Calculated properties

Crystal	Symmetry	Case	Theory	Remark	Result	measured
auricupride (Cu3Au)	-	-	RPBE	-	elastic constant C33 156 GPa; elastic constant C44 59.1 GPa; elastic constant C66 59.1 GPa	C44 66.3 GPa (single crystal)
orthorhombic Th2Se5	#60	-	optB88-vdW	-	energy of formation -1.62 eV per atom	-
skutterudite CeFe4P12	-	at the r2SCAN geometry	r2SCAN+DMFT at 600 K with a fixed double counting and no 4f levels on tetravalent Ce, paramagnetic	-	calculated band gap 0.00 eV	band gap 0.13 eV (filled skutterudite, single crystal, fit to activated behaviour)
cubic SiP2O7	#205	-	DFT (LDA)	-	lattice constant a 7.624 Å	a = 7.475 Å (cubic)
orthorhombic DyFeO3	#62	-	B3LYP	in its own antiferromagnetic order; 4f moments left out	net moment 0.00 μB per atom	-
spinel Sn3N4	-	-	vdW-DF-cx	-	energy of formation 0.06 eV per atom	-
hexagonal MgB2	-	-	vdW-DF2	-	isotropic shear modulus 107 GPa; isotropic Young's modulus 256 GPa; isotropic Poisson's ratio 0.197; elastic constant C11 408 GPa; elastic constant C12 53.9 GPa; elastic constant C13 28.4 GPa	shear modulus 115.6 GPa (polycrystal, 295 K, resonant ultrasound spectroscopy), Young's modulus 273.5 GPa (ceramic, resonant ultrasound spectroscopy), Poisson's ratio 0.183 (ceramic, resonant ultrasound spectroscopy)
Cs2HgSe2	Pbam	on the r2SCAN+rVV10 structure	QSGW with the vertex	-	calculated least direct gap 4.00 eV	band gap 2.9 eV (powder, diffuse reflectance)
cubic CeSn3	#221	-	B3LYP	-	energy of formation -0.39 eV per atom	formation enthalpy -234.4 kJ/mol, or -0.6073 eV/atom (powder, direct calorimetry)
monoclinic Cs3Nb2AsSe11	#9	-	DFT (LDA)	-	volume 28.8 Å³ per atom	volume 31.08 Å³/atom (diffraction)
cubic LaIr2	#227	-	PET-MAD (a learned potential that was trained on r2SCAN), at its own relaxed structure and not DFT's	-	volume 19.2 Å³ per atom	volume 18.92 Å³/atom (diffraction)
chalcopyrite LiInTe2	-	based on the r²SCAN-rVV10 crystal structure	CAM-B3LYP	-	calculated band gap 4.73 eV	band gap 1.46 eV (chalcopyrite)